DFT results

Within MACE-MPA-0 (machine-learned potential), Pd7Cd (Fm-3m) (+2.4% uniaxial strain along [110]) is found to have a total energy per atom referenced to zero strain of 2.885 meV atom⁻¹ and an axial stress under uniaxial loading (tensile positive) of 2.237 GPa.

Ag3Cd2BiO6 (C2/m) was studied in DFT (LDA), where its electronic DOS in a window of about ±0.4 eV centered on the Fermi energy equals 0.249 states/eV per atom.

GeTe2 (germanium ditelluride) (I4/mmm) (on the lattice of SnTe2) was studied in r2SCAN+rVV10 (remark: without LO-TO splitting), where its highest Γ-point phonon frequency equals 183 cm-1.

Within EAM (force field), WCo3Al2 (P4/mmm) (+0.75% biaxial strain in the (001) plane) (remark: doubtful: it relaxed to a cell whose proportions differ from the given one's by over 8%) is found to have a volume of 13.9 Å³ per atom.

K3BiF6 (R3) was studied in r2SCAN+D3(BJ) (remark: doubtful: it includes the strain energy of another functional's geometry), where its formation energy equals -2.86 eV atom⁻¹.

Within DFT-r2SCAN, monoclinic aluminum niobate (C2/m) is found to have a formation energy of -3.16 eV atom⁻¹.

Within r2SCAN+D3(BJ), ordered In0.5Ga0.5S0.5Se0.5 (Cm) is found to have a volume of 23.8 Å³ per atom.

Within DFT-r2SCAN, RuPdAl2 (Fm-3m) is found to have a formation energy of -0.85 eV atom⁻¹.

LiScSSe (Cc) was studied in PET-OMat-S (machine-learned potential), where its volume equals 25.0 Å³ per atom.

Within PET-OMat-S (machine-learned potential), Pt3Ag (Cmmm) is found to have a volume of 15.9 Å³ per atom. Measurements on Pt3Ag (Pm-3m) find a volume of 14.83 Å³/atom (diffraction).

Sc2ZnGa (P4/mmm) was studied in DFT-HSE06, where its calculated band gap equals 0.00 eV.

W2Ru3Ir3 (Amm2) was studied in optB86b-vdW, where its volume equals 14.3 Å³ per atom.